| Formula | Symmetry | System | Theory | Result | experiment |
|---|---|---|---|---|---|
| MgCoO2 | Pmn21 | - | LAK | largest local spin magnetic moment μ_spin 2.638 μB | - |
| CdMnSSe | Cm, no. 8 | biaxially strained by -1% in the (001) plane | optB88-vdW | largest local spin magnetic moment μ_spin 4.499 μB; total energy per atom referenced to zero strain 1.001 meV atom⁻¹; mean in-plane stress σ_∥ (positive = tensile) -0.591 GPa | - |
| Y3NiB5C2 | Cmcm, no. 63 | - | GGA-PBE | largest local spin magnetic moment μ_spin 0.000 μB | - |
| GdCuSn | P63mc | +1% uniaxial strain along [1-100] | GGA-PBEsol | largest local spin magnetic moment μ_spin 7.173 μB | unstrained GdCuSn (P63mc): ordered moment 6 μB (polycrystal, for Gd, 4 K, neutron powder diffraction) |
| Mn2Ni2Ta2O9 | P-3c1, no. 165 | - | r²SCAN | largest local spin magnetic moment μ_spin 4.470 μB | - |
| AgCrHfS4 | P2/m, no. 10 | - | GGA-PBE | largest local spin magnetic moment μ_spin 2.632 μB | - |
| TiVO4 | P21/c, no. 14 | - | HSE | largest local spin magnetic moment μ_spin 0.992 μB | - |
| GdRh2Cu2Ga8 | Fmmm, no. 69 | - | PBE+U | largest local spin magnetic moment μ_spin 6.930 μB | - |
| CaMn2Ga3 | Cmcm | - | GGA-PBE | largest local spin magnetic moment μ_spin 2.710 μB | - |
| CsK2Mn2F9 | P-62c | - | r²SCAN | largest local spin magnetic moment μ_spin 3.770 μB | - |
| RbTiSSe | Pmm2, no. 25 | - | r²SCAN | largest local spin magnetic moment μ_spin 0.795 μB | - |
| Cr2F5 (dichromium pentafluoride) | C2/c, no. 15 | ε_[010] = -1.5%, uniaxial | revPBE | largest local spin magnetic moment μ_spin 3.721 μB; total energy per atom referenced to zero strain 1.449 meV atom⁻¹; uniaxial tensile stress (negative in compression) -2.163 GPa | unstrained Cr2F5 (C2/c): ordered moment 3.59 μB (for Cr, 2 K, neutron powder diffraction) |